{"compound": "HfTiPdCu", "space_group": "P4mm", "system": "(110) surface, 4.5 Å film", "method": "HSE06 hybrid DFT", "calculated band gap [eV]": 0.00}
{"compound": "PdSeS", "space_group": "P3m1", "system": "sheet, 5 layers", "method": "HSE06+D3(BJ)", "calculated band gap [eV]": 0.00, "experimental value": "bulk PdSeS (PdS2 type): band gap = 0.65 eV"}
{"compound": "HfMo₄Ta₅", "space_group": "No. 123", "system": "(1 1 0) surface plane, 4.5 Å thick film", "method": "DFT (PBEsol)", "calculated band gap [eV]": 0.00}
{"compound": "ordered Mg₀.₂₅Cd₀.₂₅Hg₀.₅Te", "space_group": "No. 160", "system": "(11-20) surface plane, 4.6 Å thick film", "method": "HSE06 hybrid DFT", "calculated band gap [eV]": 2.45}
{"compound": "L21 Fe₂SiTi", "method": "r2SCAN+SOC", "calculated band gap [eV]": 0.75, "experimental value": "Fe2SiTi (full Heusler L2_1, Fm-3m): band gap = 0.4 eV (film, 300 K, optical absorption)"}
{"compound": "Mo₄Ta₃", "space_group": "No. 139", "system": "(0 0 1) surface plane, 11.2 Å thick film", "method": "DFT (PBEsol)", "calculated band gap [eV]": 0.00}
{"compound": "HfNTa", "space_group": "No. 129", "method": "r2SCAN+SOC", "calculated band gap [eV]": 0.00}
{"compound": "BeCN2", "space_group": "I-42d", "system": "(110) surface, 5.4 Å film", "method": "HSEsol", "calculated band gap [eV]": 6.15}
{"compound": "Ba₂IrNiZn₆", "space_group": "No. 166", "system": "(11-20) surface plane, 6.6 Å thick film", "method": "HSE06 hybrid DFT", "calculated band gap [eV]": 0.00}
{"compound": "Ba₂GaMg₂", "space_group": "No. 15", "method": "HSE06 hybrid DFT", "calculated band gap [eV]": 0.00}
{"compound": "Cu₂Rh", "space_group": "No. 164", "system": "(0001) surface plane, 12.5 Å thick film", "method": "OFR2", "calculated band gap [eV]": 0.00}
{"compound": "Ga₂PoSe₄", "space_group": "No. 87", "system": "(1 0 0) surface plane, 11.3 Å thick film", "method": "LAK", "calculated band gap [eV]": 1.21}
{"compound": "HISr", "space_group": "No. 129", "system": "two-dimensional structure, layer count 1", "method": "HSE06+D3", "calculated band gap [eV]": 4.98}
{"compound": "Cu₅ScY₄", "space_group": "No. 123", "system": "(1 1 0) surface plane, 9.6 Å thick film", "method": "HSE06 hybrid DFT", "calculated band gap [eV]": 0.00}
{"compound": "YZr3C2S2", "space_group": "P3m1", "system": "(11-20) surface, 8.6 Å film", "method": "r2SCAN meta-GGA", "calculated band gap [eV]": 0.00}
{"compound": "Au4Si", "space_group": "C2221", "method": "r2SCAN+SOC", "calculated band gap [eV]": 0.00}
{"compound": "MgN₂Ta", "space_group": "No. 141", "system": "(1 0 1) surface plane, 7.7 Å thick film", "method": "HSE06 hybrid DFT", "calculated band gap [eV]": 0.00}
{"compound": "AsP", "space_group": "No. 10", "system": "two-dimensional structure, layer count 1", "method": "rVV10", "calculated band gap [eV]": 1.78, "experimental value": "bulk P0.5As0.5 (alloy, Cmce): band gap = 0.26 eV (absorption edge from polarised infrared reflection)"}
{"compound": "AsLi₂S₄Tl", "space_group": "No. 121", "system": "(1 0 0) surface plane, 6.6 Å thick film", "method": "rev-vdW-DF2", "calculated band gap [eV]": 1.88}
{"compound": "Mg₂Pt₃Ta", "space_group": "No. 123", "method": "HISS", "calculated band gap [eV]": 0.00}
{"compound": "Cu₅Sc₄Zr", "space_group": "No. 123", "method": "HISS", "calculated band gap [eV]": 0.00}
{"compound": "CCr₂Si₂Y₂", "space_group": "No. 12", "system": "(1 0 0) surface plane, 4.3 Å thick film", "method": "HSE06 hybrid DFT", "calculated band gap [eV]": 0.00}
{"compound": "BaEu₂NiO₅", "space_group": "No. 71", "method": "r2SCAN meta-GGA", "calculated band gap [eV]": 0.00}
{"compound": "ordered Hf₀.₅Ti₁.₅CN", "space_group": "No. 99", "method": "HSE06 hybrid DFT", "calculated band gap [eV]": 0.00}